Simulation summary

Compound & Space group & Functional & Remark & Result & observed \\
\hline
gray As & R-3m, no. 166 & r2SCAN0 & it relaxed far from the starting structure & rigidity modulus μ of the isotropic aggregate 14.8 GPa; E$_{iso}$ 36.1 GPa; isotropic transverse contraction ratio 0.218; elastic modulus C$_{11}$ 125 GPa; elastic modulus C$_{12}$ 20.7 GPa; elastic modulus C$_{13}$ 5.4 GPa & Young's modulus 39 GPa, C11 123.6 GPa (α-As), C12 30.3 GPa (single crystal, ultrasonic pulse echo), C13 62.3 GPa (α-As) \\
Cr2GeC MAX phase & P63/mmc & r2SCANh & - & spin magnetic moment μ$_S$ on the chromium atom 2.27 μ_B & - \\
NiBaF$_4$ & Cmc2$_1$, no. 36 & PBE+U & - & unit-cell parameter a 4.205 angstrom; b 14.910 angstrom; c-axis lattice parameter 5.910 angstrom & a = 4.14 Å (on the paper's own axes) \\
Ru$_4$CeP$_{12}$ & Im-3, no. 204 & BEEF-vdW & - & magnetic moment 0.00 μB/atom & - \\
AgYbGe & P-62m, no. 189 & r2SCAN0 & - & spin magnetic moment μ$_S$ on the ytterbium atom 1.00 μ_B & ordered moment 1.62 μB (for Yb, neutron diffraction) \\
polydymite (Ni$_3$S$_4$) & - & vdW-DF3-opt2 & - & magnetic moment 0.00 μB/atom & - \\
PbCrO4 & P21/c & BLYP & - & elastic modulus C$_{33}$ 51.7 GPa; elastic modulus C$_{44}$ 19.1 GPa; elastic modulus C$_{66}$ 15.0 GPa & - \\
ScNi & Pm-3m & optB88-vdW & - & E$_{form}$ -0.58 eV/atom & formation enthalpy -89.3 kJ/mol (give or take 0.024, by direct synthesis calorimetry) \\
TmPt2 & Fd-3m & OFR2 & - & volume 17.9 Å3/atom & volume 17.97 Å³/atom (diffraction) \\
olivine-type Mg$_2$GeSe$_4$ & - & r2SCANh & - & E$_{form}$ -1.02 eV/atom & - \\
NiCeC$_2$ & Amm2, no. 38 & r2SCANh & - & volume 13.4 Å3/atom & - \\
alpha-CaB$_4$O$_7$ & - & revPBE+D3 & - & volume 10.0 Å3/atom & - \\